DFT-r2SCAN predicts that the neutral V_Mg defect (site 2 of 3) in Ni3Mg5O8 (R-3m) (calculated in a cell of 32 atoms) (remark: doubtful: the moment doesn't fit the electron count, so bands are partly filled on this k-mesh) has a calculated largest gap near EF of 1.977 eV and a calculated energy separation between the highest filled and lowest empty states of 0.000 eV.
CAM-B3LYP gives the Hf_Li defect (site 2 of 2) in hexagonal dilithium peroxide (P63/mmc) (site fraction 1/16) (remark: doubtful) a calculated largest gap near EF of 4.810 eV. As measured, undoped LiO (P63/mmc) has an optical gap of 3.0 eV (powder, 295 K, UV/Vis diffuse reflectance).